{"formula": "AuLi3", "sg": "Fm-3m", "xc": "DFT (PBEsol)", "remark": "doubtful", "unit-cell parameter a [angstrom]": 6.256, "average nearest-neighbor distance [angstrom]": 2.709, "experiment": "a = 6.302 Å (diffraction)"}
{"formula": "Ba2YNbO6", "sg": "Fm-3m", "xc": "DFT (PBEsol)", "unit-cell parameter a [angstrom]": 8.406, "D_calc [g/cm^3]": 6.178, "average nearest-neighbor distance [angstrom]": 2.208, "shortest bond length from Ba to its first coordination sphere [angstrom]": 2.974, "maximum first-shell Ba–neighbour separation r_max [angstrom]": 2.974, "experiment": "a = 8.441 Å (X-ray powder diffraction), density = 6.11 g/cm³"}
{"formula": "Ti2HfBa3O9", "sg": "P4mm", "case": "-2.4% biaxial strain in the (001) plane", "xc": "DFT (PBE)", "unit-cell parameter a [angstrom]": 3.998, "lattice parameter c [angstrom]": 12.94, "D_calc [g/cm^3]": 6.669, "average nearest-neighbor distance [angstrom]": 2.119, "shortest bond length from O to its first coordination sphere [angstrom]": 1.817, "maximum first-shell O–neighbour separation r_max [angstrom]": 2.363}
{"formula": "InBP2", "sg": "P-4m2", "case": "+1% biaxial strain in the (001) plane", "xc": "DFT (PBE)", "unit-cell parameter a [angstrom]": 3.630, "lattice parameter c [angstrom]": 5.553, "D_calc [g/cm^3]": 4.256, "average nearest-neighbor distance [angstrom]": 2.199, "shortest bond length from In to its first coordination sphere [angstrom]": 2.505, "maximum first-shell In–neighbour separation r_max [angstrom]": 2.505}
{"formula": "BiSbTe3", "sg": "R3m", "xc": "DFT (PBEsol)", "unit-cell parameter a [angstrom]": 4.418, "lattice parameter c [angstrom]": 27.75, "D_calc [g/cm^3]": 7.578, "average nearest-neighbor distance [angstrom]": 3.131, "shortest bond length from Sb to its first coordination sphere [angstrom]": 3.108, "maximum first-shell Sb–neighbour separation r_max [angstrom]": 3.141}
{"formula": "simple cubic tin", "xc": "rev-vdW-DF2", "unit-cell parameter a [angstrom]": 3.070, "D_calc [g/cm^3]": 6.811, "average nearest-neighbor distance [angstrom]": 3.070, "d_min(Sn–any atom) [angstrom]": 3.070, "experiment": "Sn (white, tetragonal, I41/amd): density = 7.31 g/cm³ (298 K)"}
{"formula": "In2Ga2PSb3", "sg": "Amm2", "case": "+0.8% biaxial strain in the (001) plane", "xc": "DFT (PBEsol)", "unit-cell parameter a [angstrom]": 4.391, "cell parameter along the b axis [angstrom]": 8.736, "lattice parameter c [angstrom]": 12.26, "D_calc [g/cm^3]": 5.405, "average nearest-neighbor distance [angstrom]": 2.590, "shortest bond length from In to its first coordination sphere [angstrom]": 2.643}
{"formula": "Al3Ga2", "sg": "C2/m", "case": "-2.4% biaxial strain in the (001) plane", "xc": "DFT (PBE)", "unit-cell parameter a [angstrom]": 9.267, "cell parameter along the b axis [angstrom]": 2.875, "lattice parameter c [angstrom]": 7.169, "D_calc [g/cm^3]": 4.318, "average nearest-neighbor distance [angstrom]": 2.794, "shortest bond length from Ga to its first coordination sphere [angstrom]": 2.786}